DFT results

We ran r²SCAN on Sc2InGaO6 (R3) and found that its calculated Eg^dir is 3.922 eV.
We ran PBEsol on a sheet of ScSbSe3 (remark: without LO-TO splitting) and found that its maximum zone-center phonon frequency (no LO-TO splitting) is 276 cm-1.
We ran HSE06+D3(BJ) on C11H17NO3 (P1, triclinic) and found that its calculated E_gap is 5.69 eV.
When PdCuPSeS (Cmc2_1, orthorhombic) is calculated with PBEsol, the ΔHf is -0.35 eV/atom.
We ran SCAN on Mg7Cd (P-6m2) and found that its calculated E_gap is 0.00 eV.
When Ca2Co2Cu (Immm) is calculated with SevenNet-l3i5 (machine-learned potential) (remark: doubtful: it relaxed to a cell whose proportions differ from the given one's by over 8%), the GH is 27.67 GPa, the Hill-averaged Young's modulus is 71.75 GPa, the ν (Hill average) is 0.296, the longitudinal sound velocity vl (polycrystalline) is 4.568 km/s, the aggregate shear-wave velocity VS is 2.457 km/s and the elastic Debye temperature θD is 306.4 K.
When NaBrF6 (R-3m, rhombohedral) is calculated with HSE06, the calculated E_gap is 4.94 eV.
We ran HSE06 on H4CrO2Cl2 (C2/m, monoclinic) (two-up, one-down spin sequence) and found that its net magnetization is 0.15 μB/atom.
We ran TM on Y2BiTe (Fd-3m, cubic) and found that its near-Fermi-level density of states (DOS, window half-width ≈ 0.4 eV) is 0.425 states/eV per atom.
We ran HSE06+D3(BJ) on C18H14N2S4 (P21/c) (-0.5% biaxial strain in the (100) plane) and found that its atomic volume is 11.0 Å³ per atom. When unstrained C18H14N2S4 (P21/c) is measured, the volume is 11.28 Å³/atom (295 K, diffraction).
We ran PBEsol on HfNbMnFe (F-43m, cubic) and found that its near-Fermi-level density of states (DOS, window half-width ≈ 0.2 eV) is 0.431 states/eV per atom, its mean Fermi velocity ⟨vF⟩ is 2.761 10⁵ m/s, its GH is 86.36 GPa, its Hill-averaged Young's modulus is 228.2 GPa, its single-crystal elastic constant C11 is 400.3 GPa and its single-crystal elastic constant C12 is 119.3 GPa.
When C20H10N2 (P-1) (at 6 GPa) is calculated with HSE06+D3(BJ), the electron effective mass is 1.83 mₑ.
We ran r²SCAN on V2Os (P-3m1, trigonal) and found that its near-Fermi-level density of states (DOS, window half-width ≈ 0.2 eV) is 0.590 states/eV per atom and its mean Fermi velocity ⟨vF⟩ is 4.938 10⁵ m/s.
When MgZnC (P-43m, cubic) is calculated with PBEsol, the atomic volume is 12.0 Å³ per atom.
We ran r²SCAN on AgHg2GaTe4 (I-42m) (-1.5% biaxial strain in the (001) plane) and found that its lattice parameter a is 6.365 Å, its c-axis length is 12.92 Å, its crystallographic density Dx is 6.910 g/cm3, its mean NN distance is 2.707 Å, its shortest Ag–neighbor distance in the first coordination shell is 2.778 Å and its largest Ag–ligand distance in the first coordination shell is 2.778 Å.
We ran SCAN on carbon ditelluride (Cmce, orthorhombic) (P = 2 GPa) (remark: doubtful: it includes the strain energy of another functional's geometry) and found that its enthalpy difference with respect to the P42/mnm structure is -55.98 meV per atom.